[r²SCAN] orthorhombic CaYPdAu in Amm2: volume = 23.5 Å³/atom
[r²SCAN] rhombohedral TlAg2RhF6 in R-3: volume = 15.6 Å³/atom
[r²SCAN+rVV10] CsLiPb2Cl6 in P1: volume = 30.6 Å³/atom
[r²SCAN+rVV10] triclinic C14H16F2N2O3 in P-1: volume = 8.8 Å³/atom
[r²SCAN+rVV10] orthorhombic SnS in Cmcm: volume = 30.0 Å³/atom; vs experimental value: SnS (Pnma): volume = 24.19 Å³/atom (diffraction)
[r²SCAN] orthorhombic ScPt in Cmcm: volume = 18.6 Å³/atom; vs experimental value: ScPt (Pm-3m): volume = 17.45 Å³/atom (diffraction)
[r²SCAN] tetragonal CsNdNb2O7 in P4/mmm: volume = 15.6 Å³/atom; vs experimental value: CsNdNb2O7 (Pmc21): volume = 15.13 Å³/atom (diffraction)
[r²SCAN+U] tetragonal CsCuF3 in I4/mcm: volume = 16.2 Å³/atom
[r²SCAN+U] triclinic Sr12Fe8O27 in P-1: volume = 12.8 Å³/atom
[r²SCAN] rhombohedral CsClF6 in R-3m: volume = 17.9 Å³/atom
[r²SCAN+rVV10] orthorhombic BaSrMnS3 in Pnma: volume = 25.3 Å³/atom
[r²SCAN+rVV10] C5H6N2OS in P21/c: volume = 9.9 Å³/atom; vs experimental value: volume = 10.56 Å³/atom (295 K, diffraction)
[r²SCAN+rVV10] C20H17NO in P-1: volume = 9.1 Å³/atom
[r²SCAN] cubic SrCaMgAg in F-43m: volume = 30.5 Å³/atom
[r²SCAN] orthorhombic CeYS3 in Pnma: volume = 23.0 Å³/atom
[r²SCAN+rVV10] monoclinic RbYGeS3 in P21/m: volume = 27.6 Å³/atom
[r²SCAN] tetragonal PbCePuO2 in I4mm: volume = 21.5 Å³/atom
[r²SCAN] HfCo4Ga3 in P4/mmm: volume = 12.7 Å³/atom
[r²SCAN+rVV10] monoclinic C16H10HgN4S4 in C2: volume = 12.1 Å³/atom; vs experimental value: volume = 12.51 Å³/atom (105 K, diffraction)
[r²SCAN] monoclinic MgZr4(PO4)6 in Pc: volume = 14.2 Å³/atom
[r²SCAN] triclinic NaNpO2(AsO4) in P-1: volume = 15.7 Å³/atom
[r²SCAN+U+rVV10] triclinic KCu2MoCl8 in P-1: volume = 24.7 Å³/atom
[r²SCAN] TaAlB4 in P6/mmm: volume = 8.8 Å³/atom
[r²SCAN] Na2SrCaF8 in Imm2: volume = 14.0 Å³/atom